First-principles data

r²SCAN run on ferroelectric NbLiO₃ (R3c) finished: orientation-averaged linear expansion coefficient α(300 K) = 13.4 ppm/°C, mean αL (300–1000 K) = 15.3 ppm/°C, coefficient of thermal expansion at 300 K in the full quasiharmonic approximation = 14.4 ppm/°C, Grüneisen parameter γ at 300 K = 1.50, isochoric temperature derivative of pressure at 300 K = 4.4 MPa/K, volumetric expansion from zero-point vibrations relative to the static lattice = 1.10 % of volume [measured: linear thermal expansion coefficient 10 10⁻⁶/K (273 to 673 K, mean linear coefficient)]
r²SCAN run on Ru₂Sc (P6₃/mmc) finished: orientation-averaged linear expansion coefficient α(300 K) = 7.9 ppm/°C, mean αL (300–1000 K) = 8.4 ppm/°C, coefficient of thermal expansion at 300 K in the full quasiharmonic approximation = 8.3 ppm/°C, electronic part of the thermal expansion = 0.1 ppm/°C, Grüneisen parameter γ at 300 K = 1.92, isochoric temperature derivative of pressure at 300 K = 4.8 MPa/K
r²SCAN run on In₃Rh (P4₂/mnm) finished: orientation-averaged linear expansion coefficient α(300 K) = 9.7 ppm/°C, mean αL (300–1000 K) = 10.1 ppm/°C, coefficient of thermal expansion at 300 K in the full quasiharmonic approximation = 10.3 ppm/°C, electronic part of the thermal expansion = 0.1 ppm/°C, Grüneisen parameter γ at 300 K = 1.35, isochoric temperature derivative of pressure at 300 K = 2.4 MPa/K
r²SCAN run on fluorite CaF₂ finished: orientation-averaged linear expansion coefficient α(300 K) = 18.4 ppm/°C, coefficient of thermal expansion at 300 K in the full quasiharmonic approximation = 20.0 ppm/°C, Grüneisen parameter γ at 300 K = 1.77, isochoric temperature derivative of pressure at 300 K = 4.7 MPa/K, volumetric expansion from zero-point vibrations relative to the static lattice = 1.11 % of volume, V(300 K) = 13.69 Å3/atom [measured: linear thermal expansion coefficient 19.6 10⁻⁶/K (295 K), Grüneisen parameter 1.833 (fluorite, 298 K, pulse ultrasonic), volume 13.59 Å³/atom (diffraction)]
r²SCAN run on C15 Cr₂Nb (Fd3̄m) finished: orientation-averaged linear expansion coefficient α(300 K) = 5.6 ppm/°C, mean αL (300–1000 K) = 6.1 ppm/°C, coefficient of thermal expansion at 300 K in the full quasiharmonic approximation = 5.7 ppm/°C, electronic part of the thermal expansion = 0.1 ppm/°C, Grüneisen parameter γ at 300 K = 1.43, isochoric temperature derivative of pressure at 300 K = 4.0 MPa/K
r²SCAN run on CuO (P4₂/mmc) finished: orientation-averaged linear expansion coefficient α(300 K) = 5.5 ppm/°C, mean αL (300–1000 K) = 7.0 ppm/°C, coefficient of thermal expansion at 300 K in the full quasiharmonic approximation = 5.6 ppm/°C, Grüneisen parameter γ at 300 K = 0.84, isochoric temperature derivative of pressure at 300 K = 2.6 MPa/K, volumetric expansion from zero-point vibrations relative to the static lattice = 0.71 % of volume [measured: CuO (C2/c): linear thermal expansion coefficient 9.3 10⁻⁶/K (293 to 873 K)]
r²SCAN run on Cu2HgO4 (I41/a) finished: orientation-averaged linear expansion coefficient α(300 K) = 9.3 ppm/°C, mean αL (300–1000 K) = 10.5 ppm/°C, coefficient of thermal expansion at 300 K in the full quasiharmonic approximation = 9.7 ppm/°C, Grüneisen parameter γ at 300 K = 1.28, isochoric temperature derivative of pressure at 300 K = 3.7 MPa/K, volumetric expansion from zero-point vibrations relative to the static lattice = 0.68 % of volume
r²SCAN run on Cu₃BaO₄ (Cmmm) finished: orientation-averaged linear expansion coefficient α(300 K) = 11.8 ppm/°C, coefficient of thermal expansion at 300 K in the full quasiharmonic approximation = 12.4 ppm/°C, Grüneisen parameter γ at 300 K = 0.96, isochoric temperature derivative of pressure at 300 K = 2.2 MPa/K, volumetric expansion from zero-point vibrations relative to the static lattice = 0.67 % of volume, V(300 K) = 15.15 Å3/atom [measured: volume 14.80 Å³/atom (diffraction)]
r²SCAN run on MgBaGe (P4/nmm) finished: orientation-averaged linear expansion coefficient α(300 K) = 16.4 ppm/°C, mean αL (300–1000 K) = 16.8 ppm/°C, coefficient of thermal expansion at 300 K in the full quasiharmonic approximation = 17.6 ppm/°C, Grüneisen parameter γ at 300 K = 1.22, isochoric temperature derivative of pressure at 300 K = 1.7 MPa/K, volumetric expansion from zero-point vibrations relative to the static lattice = 0.48 % of volume
r²SCAN run on rhombohedral CuLaO₃ finished: orientation-averaged linear expansion coefficient α(300 K) = 9.9 ppm/°C, coefficient of thermal expansion at 300 K in the full quasiharmonic approximation = 10.5 ppm/°C, Grüneisen parameter γ at 300 K = 1.71, isochoric temperature derivative of pressure at 300 K = 5.0 MPa/K, volumetric expansion from zero-point vibrations relative to the static lattice = 0.76 % of volume, V(300 K) = 11.63 Å3/atom [measured: volume 11.54 Å³/atom (diffraction)]
r²SCAN run on PtTiSi (Pnma) finished: orientation-averaged linear expansion coefficient α(300 K) = 8.3 ppm/°C, mean αL (300–1000 K) = 9.1 ppm/°C, coefficient of thermal expansion at 300 K in the full quasiharmonic approximation = 8.7 ppm/°C, electronic part of the thermal expansion = 0.1 ppm/°C, Grüneisen parameter γ at 300 K = 1.98, isochoric temperature derivative of pressure at 300 K = 5.0 MPa/K
r²SCAN run on SnSc₃B (Pm3̄m) finished: orientation-averaged linear expansion coefficient α(300 K) = 9.0 ppm/°C, mean αL (300–1000 K) = 9.9 ppm/°C, coefficient of thermal expansion at 300 K in the full quasiharmonic approximation = 9.4 ppm/°C, Grüneisen parameter γ at 300 K = 1.30, isochoric temperature derivative of pressure at 300 K = 2.3 MPa/K, volumetric expansion from zero-point vibrations relative to the static lattice = 0.51 % of volume
r²SCAN run on B-Ta₂O₅ finished: orientation-averaged linear expansion coefficient α(300 K) = 3.3 ppm/°C, mean αL (300–1000 K) = 4.3 ppm/°C, coefficient of thermal expansion at 300 K in the full quasiharmonic approximation = 3.3 ppm/°C, Grüneisen parameter γ at 300 K = 0.49, isochoric temperature derivative of pressure at 300 K = 1.3 MPa/K, volumetric expansion from zero-point vibrations relative to the static lattice = 0.49 % of volume [measured: Ta2O5 (β): linear thermal expansion coefficient 2.4 10⁻⁶/K (300 K)]
r²SCAN run on Al₁₆Co₇Zr₆ (Fm3̄m) finished: orientation-averaged linear expansion coefficient α(300 K) = 8.5 ppm/°C, mean αL (300–1000 K) = 9.2 ppm/°C, coefficient of thermal expansion at 300 K in the full quasiharmonic approximation = 8.7 ppm/°C, electronic part of the thermal expansion = -0.1 ppm/°C, Grüneisen parameter γ at 300 K = 1.38, isochoric temperature derivative of pressure at 300 K = 3.4 MPa/K
r²SCAN run on Mg2GeO4 (Pnma) finished: orientation-averaged linear expansion coefficient α(300 K) = 9.7 ppm/°C, mean αL (300–1000 K) = 11.7 ppm/°C, coefficient of thermal expansion at 300 K in the full quasiharmonic approximation = 10.1 ppm/°C, Grüneisen parameter γ at 300 K = 1.24, isochoric temperature derivative of pressure at 300 K = 3.4 MPa/K, volumetric expansion from zero-point vibrations relative to the static lattice = 1.00 % of volume
r²SCAN run on TiVN2 (P4/mmm) finished: orientation-averaged linear expansion coefficient α(300 K) = 6.2 ppm/°C, mean αL (300–1000 K) = 7.7 ppm/°C, coefficient of thermal expansion at 300 K in the full quasiharmonic approximation = 6.4 ppm/°C, Grüneisen parameter γ at 300 K = 1.52, isochoric temperature derivative of pressure at 300 K = 5.1 MPa/K, volumetric expansion from zero-point vibrations relative to the static lattice = 0.71 % of volume
r²SCAN run on CdSiP2 (I-42d) finished: orientation-averaged linear expansion coefficient α(300 K) = 5.1 ppm/°C, mean αL (300–1000 K) = 6.1 ppm/°C, coefficient of thermal expansion at 300 K in the full quasiharmonic approximation = 5.2 ppm/°C, Grüneisen parameter γ at 300 K = 0.75, isochoric temperature derivative of pressure at 300 K = 1.3 MPa/K, volumetric expansion from zero-point vibrations relative to the static lattice = 0.49 % of volume [measured: linear thermal expansion coefficient 11 10⁻⁶/K (along a, 300 to 570 K)]
r²SCAN run on CaC2O2N2 (R3c) finished: orientation-averaged linear expansion coefficient α(300 K) = 13.6 ppm/°C, coefficient of thermal expansion at 300 K in the full quasiharmonic approximation = 15.2 ppm/°C, Grüneisen parameter γ at 300 K = 1.22, isochoric temperature derivative of pressure at 300 K = 2.5 MPa/K, volumetric expansion from zero-point vibrations relative to the static lattice = 0.97 % of volume, V(300 K) = 11.18 Å3/atom
r²SCAN run on Pd2MnSn (Fm-3m) finished: orientation-averaged linear expansion coefficient α(300 K) = 16.0 ppm/°C, mean αL (300–1000 K) = 16.4 ppm/°C, coefficient of thermal expansion at 300 K in the full quasiharmonic approximation = 18.1 ppm/°C, electronic part of the thermal expansion = 0.1 ppm/°C, Grüneisen parameter γ at 300 K = 2.66, isochoric temperature derivative of pressure at 300 K = 6.6 MPa/K
r²SCAN run on ordered Sn₀.₇₅Ge₀.₂₅ (P4̄m2) finished: orientation-averaged linear expansion coefficient α(300 K) = 6.7 ppm/°C, mean αL (300–1000 K) = 7.1 ppm/°C, coefficient of thermal expansion at 300 K in the full quasiharmonic approximation = 6.9 ppm/°C, electronic part of the thermal expansion = 0.1 ppm/°C, Grüneisen parameter γ at 300 K = 0.76, isochoric temperature derivative of pressure at 300 K = 0.94 MPa/K
r²SCAN run on Mn5Ge3 (P63/mcm) finished: orientation-averaged linear expansion coefficient α(300 K) = 18.7 ppm/°C, coefficient of thermal expansion at 300 K in the full quasiharmonic approximation = 22.0 ppm/°C, electronic part of the thermal expansion = 0.3 ppm/°C, Grüneisen parameter γ at 300 K = 1.93, isochoric temperature derivative of pressure at 300 K = 5.3 MPa/K, volumetric expansion from zero-point vibrations relative to the static lattice = 0.76 % of volume
r2SCAN+rVV10 run on Cd3ZnTe4 (P-43m) finished: orientation-averaged linear expansion coefficient α(300 K) = 6.0 ppm/°C, mean αL (300–1000 K) = 6.3 ppm/°C, coefficient of thermal expansion at 300 K in the full quasiharmonic approximation = 6.3 ppm/°C, Grüneisen parameter γ at 300 K = 0.65, isochoric temperature derivative of pressure at 300 K = 0.80 MPa/K, volumetric expansion from zero-point vibrations relative to the static lattice = 0.29 % of volume
r2SCAN+rVV10 run on ordered AlSb₀.₇₅As₀.₂₅ (P4̄3m) finished: orientation-averaged linear expansion coefficient α(300 K) = 4.6 ppm/°C, mean αL (300–1000 K) = 5.2 ppm/°C, coefficient of thermal expansion at 300 K in the full quasiharmonic approximation = 4.7 ppm/°C, Grüneisen parameter γ at 300 K = 0.61, isochoric temperature derivative of pressure at 300 K = 0.83 MPa/K, volumetric expansion from zero-point vibrations relative to the static lattice = 0.40 % of volume
r²SCAN run on AsPO5 (P212121) finished: orientation-averaged linear expansion coefficient α(300 K) = 5.3 ppm/°C, mean αL (300–1000 K) = 7.1 ppm/°C, coefficient of thermal expansion at 300 K in the full quasiharmonic approximation = 5.3 ppm/°C, Grüneisen parameter γ at 300 K = 0.79, isochoric temperature derivative of pressure at 300 K = 1.8 MPa/K, volumetric expansion from zero-point vibrations relative to the static lattice = 0.93 % of volume
r²SCAN run on Mo2Ga2C (P63/mmc) finished: orientation-averaged linear expansion coefficient α(300 K) = 7.7 ppm/°C, mean αL (300–1000 K) = 8.5 ppm/°C, coefficient of thermal expansion at 300 K in the full quasiharmonic approximation = 8.0 ppm/°C, Grüneisen parameter γ at 300 K = 1.46, isochoric temperature derivative of pressure at 300 K = 3.6 MPa/K, volumetric expansion from zero-point vibrations relative to the static lattice = 0.46 % of volume
r²SCAN run on ordered Mg₀.₂₅Zn₀.₇₅O (Cm) finished: orientation-averaged linear expansion coefficient α(300 K) = 4.3 ppm/°C, mean αL (300–1000 K) = 6.0 ppm/°C, coefficient of thermal expansion at 300 K in the full quasiharmonic approximation = 4.4 ppm/°C, Grüneisen parameter γ at 300 K = 0.66, isochoric temperature derivative of pressure at 300 K = 1.8 MPa/K, volumetric expansion from zero-point vibrations relative to the static lattice = 0.76 % of volume
r2SCAN+rVV10 run on rhombohedral Bi₂Te₃ finished: orientation-averaged linear expansion coefficient α(300 K) = 13.3 ppm/°C, mean αL (300–1000 K) = 13.4 ppm/°C, coefficient of thermal expansion at 300 K in the full quasiharmonic approximation = 15.1 ppm/°C, Grüneisen parameter γ at 300 K = 0.93, isochoric temperature derivative of pressure at 300 K = 1.1 MPa/K, volumetric expansion from zero-point vibrations relative to the static lattice = 0.23 % of volume [measured: linear thermal expansion coefficient 16 10⁻⁶/K (tetradymite, 300 K), Grüneisen parameter 1.5 (polycrystal, 295 K, thermodynamic)]
r²SCAN run on AlB2-type MgB2 (P6/mmm) finished: orientation-averaged linear expansion coefficient α(300 K) = 8.8 ppm/°C, mean αL (300–1000 K) = 11.5 ppm/°C, coefficient of thermal expansion at 300 K in the full quasiharmonic approximation = 9.1 ppm/°C, Grüneisen parameter γ at 300 K = 1.34, isochoric temperature derivative of pressure at 300 K = 3.8 MPa/K, volumetric expansion from zero-point vibrations relative to the static lattice = 1.26 % of volume [measured: linear thermal expansion coefficient 8.1 10⁻⁶/K]
r²SCAN run on Ir₃Ge₇ (Im3̄m) finished: orientation-averaged linear expansion coefficient α(300 K) = 9.4 ppm/°C, mean αL (300–1000 K) = 10.0 ppm/°C, coefficient of thermal expansion at 300 K in the full quasiharmonic approximation = 9.9 ppm/°C, electronic part of the thermal expansion = 0.2 ppm/°C, Grüneisen parameter γ at 300 K = 1.89, isochoric temperature derivative of pressure at 300 K = 4.5 MPa/K
r²SCAN run on BaAl2O(BO3)2 (R32) finished: orientation-averaged linear expansion coefficient α(300 K) = -2.1 ppm/°C, mean αL (300–1000 K) = -0.9 ppm/°C, coefficient of thermal expansion at 300 K in the full quasiharmonic approximation = -2.3 ppm/°C, Grüneisen parameter γ at 300 K = -0.35, isochoric temperature derivative of pressure at 300 K = -0.60 MPa/K, volumetric expansion from zero-point vibrations relative to the static lattice = 0.62 % of volume
r²SCAN run on Sr6ZrO8 (Fm-3m) finished: orientation-averaged linear expansion coefficient α(300 K) = 10.8 ppm/°C, mean αL (300–1000 K) = 11.8 ppm/°C, coefficient of thermal expansion at 300 K in the full quasiharmonic approximation = 11.4 ppm/°C, Grüneisen parameter γ at 300 K = 1.44, isochoric temperature derivative of pressure at 300 K = 2.9 MPa/K, volumetric expansion from zero-point vibrations relative to the static lattice = 0.64 % of volume
r²SCAN run on Si₂ON₂ (Cmc2₁) finished: orientation-averaged linear expansion coefficient α(300 K) = 1.1 ppm/°C, mean αL (300–1000 K) = 2.6 ppm/°C, coefficient of thermal expansion at 300 K in the full quasiharmonic approximation = 1.1 ppm/°C, Grüneisen parameter γ at 300 K = 0.25, isochoric temperature derivative of pressure at 300 K = 0.47 MPa/K, volumetric expansion from zero-point vibrations relative to the static lattice = 0.72 % of volume [measured: linear thermal expansion coefficient 4.3 10⁻⁶/K (ceramic, 298 to 1273 K)]